compound, symmetry, case, method, result, measured
Cd2YPO6, "R-3, No. 148", -, r2SCAN, calculated VBM–CBM gap 2.6 eV, -
AgRuGa, "Pmmm, No. 47", -, PBEsol, softest optical mode frequency at q = 0 (negative if unstable) 46.13 cm^-1, -
MgZn4Se5, "I-4m2, No. 119", biaxially strained by -1.5% in the (001) plane, r2SCAN, energy difference ΔE with respect to the unstrained lattice 2.520 meV/atom; average in-plane stress (tensile positive) -1.169 GPa, -
HfTi3Ge2C6, "P3m1, No. 156", -, B1WC, calculated min. direct gap 1.762 eV, -
Rb4IBr3F4, "Amm2, No. 38", -, HSE06, calculated density 3.792 g/cm³; nearest-neighbor distance averaged over all atoms 2.579 angstrom; unit-cell parameter a 5.808 angstrom; cell parameter along the b axis 5.823 angstrom; c-axis lattice parameter 20.32 angstrom; average distance from Br to its 2 nearest neighbors 2.516 angstrom, -
VTa2Nb2, "P-1, No. 2", -, PBEsol, cell volume per atom 17 Å3/atom, -
KNa5H4F2, "Cmmm, No. 65", -, PBEsol, static dielectric constant ε_0 11, -
HfSn4S6Se4, "P3m1, No. 156", biaxially strained by -0.75% in the (0001) plane, r²SCAN+D3(BJ), energy difference ΔE with respect to the unstrained lattice 1.290 meV/atom; average in-plane stress (tensile positive) -1.171 GPa, -
ceria (CeO2), -, biaxially strained by +2% in the (001) plane, DD-r²SCANH, calculated min. direct gap 3.214 eV, "unstrained CeO2 (cubic fluorite, Fm-3m): smallest direct gap = 3.27 eV (powder, UV-vis absorption)"
LaPtBiO6, "P312, No. 149", -, HSE06, average electron effective mass 0.82 m₀, -
TiNi2Ga, P4/mmm, -, LDA, cell volume per atom 12 Å3/atom, TiNi2Ga (Fm-3m): volume = 12.71 Å³/atom (diffraction)
Au2Ag2In, C2/m, -, rMS-RPBEl, DOS within ~0.2 eV of E_F 0.278 states/eV per atom, -